Computed values

| Compound | Symmetry | Case | Method | V/N [Å³/atom] | expt. |
|---|---|---|---|---|---|
| Ba2SrTi3O9 | #65 | +2.4% uniaxial strain along [100] | rigid-ion Morse (force field) | 13 | - |
| rock-salt ScN | #225 | +2% biaxial strain in the (001) plane | PBE | 12 | unstrained ScN (Fm-3m): volume 10.94 Å³/atom (diffraction) |
| MgZnGeO4 | I212121 | +2.4% uniaxial strain along [010] | MACE-MPA-0 (machine-learned potential) | 13 | - |
| B2 AuCd | Pm-3m | +1% biaxial strain in the (110) plane | LDA | 18 | unstrained AuCd (Pm-3m): volume 18.30 Å³/atom (diffraction) |
| TlGeI3 | #160 | -0.8% uniaxial strain along [0001] | PBEsol | 39 | - |
| WSeTe | #160 | - | SevenNet-0+D3(BJ) (machine-learned potential) | 22 | - |
| C-type La2O3 | - | - | PBE | 19 | volume 18.62 Å³/atom (diffraction) |
| NbTaV2O8 | #47 | - | MACE-MPA-0 (machine-learned potential) | 12 | - |
| YGaN2 | #156 | - | PBE | 15 | - |
| CrVTe4 | #74 | at 2 GPa | PBE | 25 | - |
| InB7N8 | Cm | - | PET-MAD-S 1.6+D3(BJ) (machine-learned potential) | 12 | - |
| Na5LiS6 | #38 | -1.5% biaxial strain in the (001) plane | PBE | 22 | - |
| MgCrO4 | #141 | - | PBEsol | 11 | MgCrO4 (Cmcm): volume 11.78 Å³/atom (diffraction) |
| rock-salt SrTe | - | -1.5% biaxial strain in the (001) plane | SCAN | 37 | - |
| InGaAl2O6 | #146 | at 5 GPa | WC | 10 | - |
| NaAu2 | #227 | at 2.5 GPa | PW91 | 20 | NaAu2 (Fd-3m) at ambient pressure: volume 20.16 Å³/atom (diffraction) |